Calculated properties

Zn2PH [P-6m2], at 2 GPa by PBEsol → volume 15.4 Å³/atom
ScN (scandium nitride) [Fm3̄m], using the TiN cell parameters by revPBE → bulk modulus 381 GPa; vs measured: ScN (Fm-3m): bulk modulus = 221 GPa (powder, synchrotron XRD in a diamond anvil cell to 53.9 GPa)
Mo1 S8 W1 Zr2 [P3m1], under 2 GPa by vdW-DF-C09 (remark: doubtful) → density of states within about 0.4 eV of the Fermi level 0.167 states/eV per atom
Ga2 Li1 [Fm3̄m] by r²SCAN+D3(BJ) → calculated band gap 0.00 eV
orthorhombic zinc monoantimonide [Pbca], [100] axis strained uniaxially by +1% by MACE-MPA-0+D3(BJ) (machine-learned potential) (remark: without LO-TO splitting) → top optical phonon 201 cm-1; vs measured: unstrained ZnSb (orthorhombic, Pbca): highest zone-centre phonon = 195 cm⁻¹ (single crystal, infrared reflectivity)
S1 Se1 V1 [P6₃mc], using the SnSSe cell parameters by SCAN → calculated band gap 0.00 eV
ordered ZnTe₀.₂₅Se₀.₇₅ [R3m] by MACE-MPA-0+D3(BJ) (machine-learned potential) → elastic constant C44 19.42 GPa
Pt1 Se8 Sn3 [P3̄m1] by rVV10 → lattice constant a 3.909 Å, lattice constant c 23.16 Å, density 6.410 g/cm³, mean distance to the nearest neighbour 2.732 Å
Ca1 Se2 [I4/mmm], [001] axis strained uniaxially by +2% by PET-MAD-S 1.6+D3(BJ) (machine-learned potential) → volume 26.5 Å³/atom
ordered Sn₀.₂₅Si₀.₂₅Ge₀.₅ [P3m1], (0001) in-plane biaxial strain of +3% by r2SCAN → density of states at the Fermi level 0.042 states/eV per atom, energy relative to the unstrained cell 20.98 meV/atom, mean in-plane stress, positive in tension 4.237 GPa
Co1 Cu1 Ni2 [R3m] by r²SCAN+rVV10 → density of states within about 0.2 eV of the Fermi level 0.985 states/eV per atom, mean Fermi velocity 3.103 10⁵ m/s, spin polarisation near the Fermi level -70.70 %, largest spin moment on one atom 1.951 μB
ordered Ga₀.₁₂₅Al₀.₈₇₅As [P4̄m2], (001) in-plane biaxial strain of +2% by HSE06 → calculated smallest direct gap 1.887 eV